First-principles data

At the r²SCAN level, zincblende magnesium telluride shows a calculated widest DOS gap near the Fermi level E_F of 2.996 eV and a calculated energy gap between occupied and unoccupied states of 2.996 eV. In the lab, it shows a band gap of 3.4 eV (zincblende, direct, low temperature).

At the HSE06@PBE level, Si_Ge in ilmenite-type zinc metagermanate (R-3) (substitution level 1/8) shows a calculated widest DOS gap near the Fermi level E_F of 4.405 eV and a calculated energy gap between occupied and unoccupied states of 4.405 eV.

According to GGA-PBE, B1 yttrium nitride has a calculated widest DOS gap near the Fermi level E_F of 0.212 eV and a calculated energy gap between occupied and unoccupied states of 0.212 eV. When it is measured, the band gap is 1.5 eV.

At the r²SCAN level, Pb substituting for Ga in Sc2InGaO6 (R3) (1 in 4) shows a calculated widest DOS gap near the Fermi level E_F of 1.724 eV and a calculated energy gap between occupied and unoccupied states of 0.400 eV.

According to DFT-LDA, Ga substituting for Zn (site 5 of 6) in Zn3SeTe2 (P3m1) (5.56% Ga) has a calculated widest DOS gap near the Fermi level E_F of 0.499 eV and a calculated energy gap between occupied and unoccupied states of 0.000 eV.

According to PBE+D3(BJ), HfSnSe4 (P-3m1) has a calculated widest DOS gap near the Fermi level E_F of 0.282 eV and a calculated energy gap between occupied and unoccupied states of 0.282 eV.

According to GGA-PBE, Sn_Si in stishovite (silica) (substitution level 1/8) has a calculated widest DOS gap near the Fermi level E_F of 4.543 eV and a calculated energy gap between occupied and unoccupied states of 4.543 eV. In experiments on undoped SiO2 (P42/mnm), the optical gap is 8.75 eV (single crystal, 290 K, optical absorption threshold).

At the GGA-PBEsol level, In_Ge in rutile germanium dioxide (with 6.25% indium) (remark: doubtful) shows a calculated widest DOS gap near the Fermi level E_F of 1.531 eV. Experimentally, undoped GeO2 (rutile, P42/mnm) has a band gap of 4.68 eV.

According to r2SCAN+rVV10, P_Ge (6-fold site) in Ge3F8 (P2_1/c) (with 8.33% phosphorus) has a calculated widest DOS gap near the Fermi level E_F of 2.626 eV and a calculated energy gap between occupied and unoccupied states of 0.000 eV.

According to HSE03, Sb substituting for Sn (4-fold site) in GeSn5N8 (F-43m) (20% Sb) has a calculated widest DOS gap near the Fermi level E_F of 0.488 eV and a calculated energy gap between occupied and unoccupied states of 0.000 eV.

According to WC, ordered PbS0.25Se0.75 (Pmm2) has a calculated widest DOS gap near the Fermi level E_F of 0.248 eV and a calculated energy gap between occupied and unoccupied states of 0.248 eV.

According to GGA-PBEsol, H_O (site 3 of 3) in ordered Mg0.8Zn0.2O (R-3m) (substitution level 1/20) has a calculated widest DOS gap near the Fermi level E_F of 3.559 eV and a calculated energy gap between occupied and unoccupied states of 0.000 eV.